Calculated properties

compound  space group  system  method  remark  result  measured
Ru  -  -  rev-vdW-DF2  -  lowest optical phonon at the zone centre (negative if imaginary) 193.6 cm⁻¹  -
Pt3Pd3GeSi2  Amm2  +1.2% biaxial strain in the (001) plane  PBEsol  -  lattice constant a 3.529 Å; lattice constant b 11.45 Å; lattice constant c 6.470 Å; density 13.13 g/cm³; mean distance to the nearest neighbour 2.457 Å; shortest distance from Pd to its first shell of neighbours 2.379 Å  -
anatase (TiO2)  -  +3% biaxial strain in the (100) plane  GFN1-xTB (tight binding)  -  volume 10.5 Å³ per atom  unstrained TiO2 (I41/amd): volume = 12.01 Å³/atom (diffraction)
SiO2  P41212  at 6 GPa  vdW-DF-cx  -  calculated band gap 5.89 eV  SiO2 (phase not stated) at ambient pressure: band gap = 9.0 eV (indirect)
ordered Sn0.5Si0.5O2  Cmmm  -1% biaxial strain in the (001) plane  PBEsol  -  energy relative to the unstrained cell 2.982 meV/atom; mean in-plane stress, positive in tension -4.370 GPa  -
AuAsSSe  R3m  at 3 GPa  SevenNet-l3i5 (machine-learned potential)  -  volume 23.1 Å³ per atom  -
ordered Zr0.5Ti0.5O2  I-4m2  -1% biaxial strain in the (001) plane  PET-OMat-S+D3(BJ) (machine-learned potential)  -  energy relative to the unstrained cell 2.214 meV/atom; mean in-plane stress, positive in tension -2.727 GPa  -
Hf3Sn3N8  P-6  on the lattice of Ge3Sn3N8  PBEsol  doubtful: a control may not isolate what it is meant to, or may not be quite as described  calculated band gap 1.19 eV  -
Rb2AgSbCl6  Fm-3m  -  r2SCAN  -  volume 29.9 Å³ per atom  -
PbZnTe2  R3m  -  AM05  -  calculated band gap 0.74 eV  -
GaFeO3  R32  +1.2% biaxial strain in the (11-20) plane  CHGNet 0.3.0 (machine-learned potential)  not the ground state  volume 10.5 Å³ per atom  -
Pb2HfTiO6  R3m  -  PBEsol+U  -  hole mass (harmonic mean over directions) 0.633 m_e  -
Li3CuF6  R-3  -  HSE06  -  largest spin moment on one atom 1.200 μB  -
L12 Fe3Pt  -  -  revPBE  -  density of states within about 0.2 eV of the Fermi level 1.079 states/eV per atom; mean Fermi velocity 2.860 10⁵ m/s; spin polarisation near the Fermi level -71.82 %; shear modulus (Hill average) 20.01 GPa; Young's modulus (Hill average) 57.84 GPa; elastic constant C11 181.2 GPa  -
LuAlO3  R3c  +0.8% biaxial strain in the (0001) plane  HSE06@PBE  -  calculated smallest direct gap 6.873 eV  -
TiGeSi2O8  Immm  +1% biaxial strain in the (100) plane  r2SCAN  -  lattice constant a 5.560 Å; lattice constant b 6.182 Å; lattice constant c 6.260 Å; density 4.702 g/cm³; mean distance to the nearest neighbour 1.818 Å; shortest distance from O to its first shell of neighbours 1.789 Å  -